With GGA-PBEsol, we obtain for BiNbO4 [C2/c] (-2% biaxial strain in the (001) plane) (remark: without LO-TO splitting) a top optical phonon of 739 cm⁻¹. When unstrained BiNbO4 (Pnna) is measured, the highest zone-centre phonon is 894 cm⁻¹ (powder, Raman scattering at room temperature).
With PET-OMAD-S (machine-learned potential), we obtain for HfCoNiSi3 [R3m] (+0.5% biaxial strain in the (0001) plane) (remark: without LO-TO splitting) a top optical phonon of 347 cm⁻¹.
With HSE06 hybrid DFT, we obtain for AgAuCdSiS4 [I-4] (remark: without LO-TO splitting) a top optical phonon of 504 cm⁻¹.
With optPBE-vdW, we obtain for SnH4 [C2/c] (at 1 GPa) (remark: without LO-TO splitting) a top optical phonon of 1892 cm⁻¹.